{"formula": "CsO", "sg": "Immm", "case": "Cl_O, 1 of 16 replaced", "xc": "r2SCAN", "lattice constant a [Å]": 4.282, "lattice constant b [Å]": 6.773, "lattice constant c [Å]": 7.761, "mean distance from the doped site to its nearest neighbour [Å]": 3.143, "change in volume per atom [%]": 6.437}
{"formula": "Al6Ag", "sg": "R-3", "case": "Au_Ag, 1 of 4 replaced", "xc": "PBEsol", "lattice constant a [Å]": 7.519, "lattice constant c [Å]": 7.006, "mean distance from the doped site to its 12 nearest neighbours [Å]": 2.849, "change in volume per atom [%]": -0.174}
{"formula": "Al2GeSiO7", "sg": "Cm", "case": "F_O (site 5 of 5), with 7.14% fluorine", "xc": "r2SCAN", "lattice constant a [Å]": 6.302, "lattice constant b [Å]": 7.782, "lattice constant c [Å]": 5.143, "mean distance from the doped site to its nearest neighbour [Å]": 1.704, "change in volume per atom [%]": 3.145}
{"formula": "CdPbI4", "sg": "P3m1", "case": "In_Cd, 1 of 4 replaced", "xc": "PBE+D3(BJ)", "lattice constant a [Å]": 4.393, "lattice constant c [Å]": 13.96, "mean distance from the doped site to its 6 nearest neighbours [Å]": 3.140, "change in volume per atom [%]": 1.201}
{"formula": "CaSrGe", "sg": "Pnma", "experiment": "a = 8.124, b = 4.949, c = 9.184 Å (diffraction, on the paper's own axes)", "xc": "PBE", "lattice constant a [Å]": 8.162, "lattice constant b [Å]": 4.977, "lattice constant c [Å]": 9.198}
{"formula": "AgRu3", "sg": "P4/mmm", "xc": "PBEsol", "lattice constant a [Å]": 2.687, "lattice constant c [Å]": 7.849, "density [g/cm³]": 12.05, "mean distance to the nearest neighbour [Å]": 2.643, "shortest distance between two atoms [Å]": 2.628}
{"formula": "AgCs2SbCl6", "sg": "I4/mmm", "case": "Te_Cl, 1 of 18 replaced", "xc": "PBEsol", "lattice constant a [Å]": 7.480, "lattice constant c [Å]": 10.61, "mean distance from the doped site to its 2 nearest neighbours [Å]": 2.735, "change in volume per atom [%]": 0.646}
{"formula": "ZnSiO3", "sg": "Imm2", "case": "N_O (site 4 of 4), with 5.56% nitrogen", "xc": "r2SCAN", "lattice constant a [Å]": 2.753, "lattice constant b [Å]": 10.85, "lattice constant c [Å]": 5.871, "mean distance from the doped site to its 3 nearest neighbours [Å]": 1.807, "change in volume per atom [%]": 0.713}
{"formula": "In2ZnS4", "case": "atomically thin sheet", "xc": "PBEsol", "lattice constant a [Å]": 3.858, "height between the outermost atoms [Å]": 9.405}
{"formula": "Bi2Sb4Se6Te3", "case": "S_Se (next to 3 Sb) in a sheet, 1 of 12 replaced", "xc": "PBE", "lattice constant a [Å]": 4.182, "lattice constant b [Å]": 11.07, "height between the outermost atoms [Å]": 7.292, "mean distance from the doped site to its 3 nearest neighbours [Å]": 2.693, "change in area per atom [%]": -0.364}
{"formula": "MoHfN2", "sg": "P-6m2", "case": "B_N, 1 of 18 replaced", "xc": "PBEsol", "lattice constant a [Å]": 2.933, "lattice constant c [Å]": 5.791, "mean distance from the doped site to its 6 nearest neighbours [Å]": 2.251, "change in volume per atom [%]": 0.741}
{"formula": "AlGaP2", "sg": "P3m1", "xc": "PBE", "lattice constant a [Å]": 3.884, "lattice constant c [Å]": 12.77}